Simulation summary

When ZnBeO$_2$ (space group Pna2$_1$) is calculated with r2SCAN meta-GGA, the mean atomic volume is 9.0 Å3/atom.
When Pd$_6$Pt$_{19}$Cu$_7$ (space group R32) is calculated with r2SCAN meta-GGA, the mean atomic volume is 14.5 Å3/atom.
We ran DFT (PBEsol) on ordered Sr$_{0.25}$Ca$_{0.75}$ (space group Pm$\bar{3}$m) and found that its mean atomic volume is 43.2 Å3/atom.
We ran r2SCAN meta-GGA on ScGe5 (space group Cmcm) (no spin) and found that its mean atomic volume is 18.8 Å3/atom.
When Tl$_2$Ta$_4$O$_{11}$ (space group C2/c) is calculated with HSE06 hybrid DFT, the mean atomic volume is 12.7 Å3/atom.
We ran r2SCAN meta-GGA on CdPa$_2$O$_6$ (space group P$\bar{3}$1m) (non-spin-polarized) and found that its mean atomic volume is 15.2 Å3/atom.
When Hf$_3$MoO$_9$ (space group P$\bar{1}$) is calculated with r2SCAN meta-GGA, the mean atomic volume is 11.8 Å3/atom.
We ran r2SCAN+rVV10 on Sc5HfN5 (space group C2/m) and found that its mean atomic volume is 12.4 Å3/atom.
When Ti$_3$C$_2$N (space group Immm) is calculated with r2SCAN meta-GGA, the mean atomic volume is 9.9 Å3/atom.
When MnAl$_2$ (space group C2/c) (non-spin-polarized) is calculated with r2SCAN meta-GGA, the mean atomic volume is 13.0 Å3/atom.
When ordered In$_{0.2}$Al$_{0.8}$P (space group Cmc2$_1$) is calculated with r2SCAN meta-GGA, the mean atomic volume is 21.5 Å3/atom.
When SnB$_2$O$_4$ (space group Pbcn) is calculated with HSE06 hybrid DFT, the mean atomic volume is 11.9 Å3/atom.
We ran r2SCAN+rVV10 on Ba$_4$Sr$_8$Ca$_4$LaAsS$_{16}$ (space group I4/m) and found that its mean atomic volume is 27.7 Å3/atom.
When Ca$_2$PBr (space group R$\bar{3}$m) is calculated with r2SCAN+rVV10, the mean atomic volume is 26.6 Å3/atom.
We ran r2SCAN meta-GGA on Hf$_2$Cr$_2$C$_3$ (space group C2/m) and found that its mean atomic volume is 11.8 Å3/atom.
We ran r2SCAN meta-GGA on HfTiNb$_2$C$_4$ (space group P2/m) and found that its mean atomic volume is 11.3 Å3/atom.
When Ta3Re2Au2 (space group I4/mmm) is calculated with r2SCAN meta-GGA, the mean atomic volume is 16.6 Å3/atom.
We ran r2SCAN meta-GGA on La$_4$IrIn$_6$Ga$_6$ (space group Im$\bar{3}$m) and found that its mean atomic volume is 23.2 Å3/atom.
We ran r2SCAN meta-GGA on Rb$_6$Ta$_5$V$_5$O$_{28}$ (space group Pm) and found that its mean atomic volume is 14.0 Å3/atom.
We ran r2SCAN+rVV10 on Cd$_6$ZnSb$_2$Te$_4$ (space group P2$_1$/c) and found that its mean atomic volume is 31.7 Å3/atom.
When Be$_2$PCl (space group Pna2$_1$) is calculated with HSE06 hybrid DFT, the mean atomic volume is 18.8 Å3/atom.
When RbHfAsS (space group P21/m) is calculated with r2SCAN meta-GGA, the mean atomic volume is 25.7 Å3/atom.
We ran r2SCAN+U+rVV10 on TlCu$_3$O$_4$ (space group P4/mmm) and found that its mean atomic volume is 14.5 Å3/atom.
We ran r2SCAN meta-GGA on Er$_2$RhB$_6$ (space group Pbam) and found that its mean atomic volume is 10.5 Å3/atom.
When MoO$_3$ (space group P2$_1$3) is calculated with r2SCAN+U, the mean atomic volume is 12.8 Å3/atom. Experiment gives MoO3 (Pnma) a volume of 12.69 Å³/atom (diffraction).
We ran r2SCAN+U on Ca6VMo5O24 (space group P-1) and found that its mean atomic volume is 12.9 Å3/atom.
We ran r2SCAN meta-GGA on Ruddlesden-Popper Ba$_2$SnO$_4$ (space group I4/mmm) and found that its mean atomic volume is 16.4 Å3/atom. Measurements on it find a volume of 16.17 Å³/atom (diffraction).
When LiSr$_4$B$_3$N$_6$ (space group Im$\bar{3}$m) is calculated with r2SCAN+rVV10, the mean atomic volume is 14.6 Å3/atom. Measurements on it find a volume of 14.80 Å³/atom (diffraction).
We ran HSEsol on wurtz-stannite Li$_2$CdGeO$_4$ and found that its mean atomic volume is 11.4 Å3/atom. Experimentally, it has a volume of 11.65 Å³/atom (diffraction).
When Ti$_{10}$Cd$_2$PbB$_{16}$ (space group P3m1) is calculated with r2SCAN meta-GGA, the mean atomic volume is 10.6 Å3/atom.
We ran r2SCAN meta-GGA on HfNi$_2$Zn$_3$ (space group P6/mmm) and found that its mean atomic volume is 13.8 Å3/atom.
When La$_3$AgSb$_2$Te$_2$ (space group Cc) is calculated with r2SCAN+rVV10, the mean atomic volume is 30.0 Å3/atom.